First-principles data

PET-OMat-S (machine-learned potential) predicts that TiWN in P3m1 has a ΔHf of -0.8 eV per atom.

r2SCAN predicts that LaAuGe in P6_3mc (under 1 GPa pressure) has a length of lattice vector a of 4.480 Å, a c-axis length of 8.159 Å, a ρ of 9.568 g/cm³, a ⟨dNN⟩ of 2.795 Å, a shortest Ge nearest-neighbour distance of 2.601 Å and a longest Ge bond length in the first coordination shell of 2.601 Å. As measured, LaAuGe (P63mc) at ambient pressure has a = 4.462, c = 8.161 Å (diffraction).